Calculated properties

compound  symmetry  case  measured  functional  result
monoclinic AlF₆Li₂Na  Pc, #7  compare: mixture  -  RPBE  volume in RPBE 12.65 Å³ per atom; formation energy in RPBE -3.059 eV per atom
orthorhombic CrLiO₄Tc  Cmc2₁, #36  -  -  r²SCAN+U  largest atomic moment 2.40 μB; magnetisation 0.00 T; lead of parallel spins over the best other order -74 meV per magnetic atom
cubic F₆FeSc  Fm-3m, #225  -  -  r2SCAN  calculated band gap 3.19 eV
hexagonal F₅KSn  P6₃/mmc, #194  -  -  PBE  magnetic moment 0.00 μB per atom
PaOs4B4  P42/n  -  -  r2SCAN  calculated band gap 0.00 eV
tetragonal ordered Cs₀.₅Rb₁.₅S  P-4m2, #115  -  -  r2SCAN  density 3.08 g/cm³; energy above competing phases 13 meV/atom; cohesive energy 2.68 eV/atom
cubic AlFeH₆K  F-43m, #216  -  -  PBE  largest atomic moment 2.50 μB; magnetisation 0.00 T; size of the spin polarisation at Fermi level 0.0 %; lead of parallel spins over the best other order -153 meV per magnetic atom
tetragonal Ir₂LaSi₂  I4/mmm, #139  -  -  PBE  bulk modulus 148 GPa
hexagonal lithium calcium borate  P6₃/m, #176  ion: Li, by: vacancy, directions: 1  -  r²SCAN (on a learned potential's structures, which DFT didn't relax again where its forces were small, with any size correction from that potential's own relaxations)  migration barrier for Li by vacancies 1.46 eV
triclinic As₅Br₃N₂S₈  P1, #1  -  -  the learned potential PET-MAD, at its own relaxed structure and not DFT's  volume, as a learned potential alone relaxes it 30.30 Å³ per atom; formation energy, as a learned potential alone relaxes it 0.020 eV per atom; energy above rivals, as a learned potential alone relaxes it 223 meV per atom
CaCu5-type Co₅Th  -  -  volume = 14.43 Å³/atom (diffraction)  r2SCAN  volume 14.1 Å³ per atom
monoclinic ClCsO₃U  P2₁/m, #11  -  -  r2SCAN  formation energy -2.94 eV per atom